DFT results

DFT-r2SCAN predicts that a neutral interstitial N atom in ZrAsS (space group C2/m) (30-atom host supercell, chemical potentials taken from the elemental phases) has a formation energy of 0.91 eV.
DFT-r2SCAN predicts that AgSn<sub>2</sub>Bi (space group Cmcm) has an E<sub>form</sub> of 0.16 eV per atom.
DFT-HSE06 gives BaScSi(101) surface (space group P4/nmm) (8.0 Å slab) a calculated energy gap of 0.00 eV.
DFT-r2SCAN predicts that Zr<sub>2</sub>CoGa (space group P2<sub>1</sub>/m) has a N(E) within ~0.2 eV of E<sub>F</sub> of 0.697 states/eV per atom.
vdW-DF2 predicts that Cu<sub>3</sub>Nb<sub>2</sub>O<sub>8</sub> (space group P-1) (remark: not the ground state) has a maximum local spin moment of 0.596 μB. In the lab, it shows an ordered moment of 0.69 μB (triclinic, polar helicoidal magnetic phase, powder, for Cu, 1.6 K).
r²SCAN-L gives a neutral interstitial Li atom in Zr<sub>3</sub>GeO<sub>8</sub> (space group I-42m) (24-atom host supercell, chemical potentials taken from the elemental phases) (remark: doubtful: it includes the strain energy of another functional's geometry) a formation energy of 1.58 eV.
optPBE-vdW gives neutral antisite P on the Ga sublattice (site 2 of 4) in Ga<sub>4</sub>Al<sub>4</sub>P<sub>5</sub>As<sub>3</sub> (space group Pmm2) (32-atom host supercell, chemical potentials taken from the elemental phases) (remark: doubtful: it includes the strain energy of another functional's geometry) a formation energy of 2.47 eV.
HSEsol predicts that substitutional Mg on the Ag site in ScAgZn<sub>2</sub> (space group F-43m) (site fraction 1/8) has a N(E) within ~0.4 eV of E<sub>F</sub> of 0.308 states/eV per atom.
TM gives a neutral Mg monovacancy in MgScCo<sub>4</sub>B<sub>4</sub> (space group P4/mmm) (40-atom host supercell, chemical potentials taken from the elemental phases) (remark: doubtful: it includes the strain energy of another functional's geometry) a formation energy of 3.08 eV.
WC predicts that substitutional P on the O site (next to 1 Ti) in potassium dititanate (space group C2/m) (site fraction 1/20) (remark: doubtful: it includes the strain energy of another functional's geometry) has a substitution energy of 6.01 eV.
DFT-r2SCAN predicts that Lu6In2S7O5 (space group P1) (remark: doubtful) has a m<sub>h</sub>* (harmonic average over directions) of 1.185 m_e.
PBEsol+DMFT gives substitutional Pd on the Cu site in CaCu<sub>2</sub>SiS<sub>4</sub> (space group I-42m) (site fraction 1/8) a max. long-lived d moment (PM state) of 0.028 μB and a largest instantaneous d-shell magnetic moment of 0.418 μB.
DFT-PBEsol gives substitutional Ga on the Pt site in Sc<sub>4</sub>PtAu<sub>2</sub>Zn (space group R-3m) (site fraction 1/4) a substitution energy of 1.27 eV.
HSE06+D3(BJ) predicts that substitutional Lu on the Hf site (next to 4 S and 2 Se) in Hf<sub>3</sub>TiS<sub>7</sub>Se (space group Cm) (site fraction 1/9) has a calculated largest spacing between adjacent energy levels near the Fermi level of 0.966 eV and a calculated gap between the highest occupied and lowest unoccupied levels of 0.000 eV.
DFT-PBEsol gives the (110) surface of Ca4ZnAl (space group P4/mmm) (10.4 Å film) a surface energy of 0.66 J/m².
DFT-HSE06 gives NbW<sub>2</sub>S<sub>3</sub>Te<sub>3</sub> (space group Cm) (remark: doubtful: it includes the strain energy of another functional's geometry) an E<sub>form</sub> of -0.60 eV per atom.
DFT-PBEsol gives SrZn<sub>2</sub>InGa (space group Imm2) a θ<sub>D</sub> from the mean sound velocity of 273.2 K.
TM predicts that Sr2MoAlO6 (space group Fm-3m) has a N(E) within ~0.4 eV of E<sub>F</sub> of 0.307 states/eV per atom, a spin polarisation of the electronic states near the Fermi level of 78.43 % and a maximum local spin moment of 0.829 μB.
MACE-MPA-0 (machine-learned potential) predicts that La<sub>2</sub>AsSb (space group P6<sub>3</sub>/mmc) has an arithmetic mean of the Voigt and Reuss shear moduli of 31.31 GPa, a VRH Young's modulus of 77.91 GPa, an elastic stiffness coefficient c<sub>11</sub> of 81.15 GPa, an elastic stiffness coefficient c<sub>12</sub> of 29.65 GPa, an elastic stiffness coefficient c<sub>13</sub> of 34.03 GPa and an elastic stiffness coefficient c<sub>33</sub> of 103.1 GPa.
DFT-r2SCAN predicts that Co<sub>3</sub>Al<sub>2</sub>B<sub>2</sub>(100) surface (space group Cmmm) (7.3 Å slab) (remark: doubtful: the cell's symmetry or starting geometry may have kept it from a lower structure) has a work function Φ of 4.66 eV.
r²SCAN+SOC gives neutral antisite Te on the S sublattice (site 3 of 3) in Pb<sub>8</sub>S<sub>5</sub>SeTe<sub>2</sub> (space group P2/m) (32-atom host supercell, chemical potentials taken from the elemental phases) (remark: doubtful: it includes the strain energy of another functional's geometry) a formation energy of 0.26 eV.
DFT-PBEsol gives N substituting for Te in Nb3Te (space group Pm-3n) (1 in 8) a N(E) within ~0.4 eV of E<sub>F</sub> of 0.556 states/eV per atom.
DFT-r2SCAN gives substitutional Se on the O site (2-fold site) in silver orthoarsenate (space group P-1) (site fraction 1/16) a calculated largest spacing between adjacent energy levels near the Fermi level of 0.390 eV and a calculated gap between the highest occupied and lowest unoccupied levels of 0.390 eV. In the lab, undoped Ag3AsO4 (P-43n) shows a band gap of 1.55 eV (powder, diffuse reflectance).
DFT-HSE06 gives trinickel phosphide(001) surface (space group Cmcm) (9.9 Å slab) a N(E) within ~0.2 eV of E<sub>F</sub> of 0.379 states/eV per atom.